Simulation summary

crystal	space group	case	functional	remark	result	experiment
Hg2Ag3	C2/m	-	DFT-r2SCAN	-	V/N 19 Å³ per atom	-
orthorhombic CdSr2S3	Immm	-	GW (G0W0 from r²SCAN)	-	computed electronic band gap 3.4 eV	-
orthorhombic Ni2Sc2Si	Immm	-1.5% (001) biaxial strain	HSE12s	-	electronic density of states near the Fermi level (within about 0.2 eV) 0.521 states/eV per atom; total energy per atom referenced to zero strain 5.766 meV per atom; average in-plane normal stress (+ tensile, − compressive) -3.854 GPa	-
rhombohedral AuSr2O2Cl	R-3m	-	PET-OMAD-S (machine-learned potential)	without LO-TO splitting	top zone-centre optical mode 587 cm-1	-
triclinic Ag4C2S5O	P1	-	DFT-PBEsol	-	V/N 19 Å³ per atom	-
triclinic TlScLi2S2Se2	P1	uniaxial strain ε = -2.25% along [010]	DFT-PBEsol	without LO-TO splitting	top zone-centre optical mode 370 cm-1	-
Au3In	Pmmn	+0.75% biaxial strain in the (001) plane	DFT-r2SCAN	-	frequency of the lowest Γ-point optical mode (negative values denote imaginary frequencies) 42.62 cm-1	-
cubic MnPb2TeO6	Fm-3m	-	vdW-DF2	not the ground state; doubtful	heat of formation -1.4 eV/atom	-
tetragonal NbTl2FrS4	I-42m	uniaxial strain ε = -0.8% along [110]	DFT-r2SCAN	without LO-TO splitting	top zone-centre optical mode 418 cm-1	-
cinnabar-type HgSe	-	-	DFT-r2SCAN	-	static relative permittivity 18	HgSe (F-43m): static permittivity = 25.6
rhombohedral Sn2RbCsBr6	R32	-	DFT-HSE06	-	heat of formation -1.3 eV/atom	-
Ba3Lu2O7	I4/mmm	at 3 GPa	r²SCAN+SOC	-	electronic density of states near the Fermi level (within about 0.4 eV) 0.781 states/eV per atom	-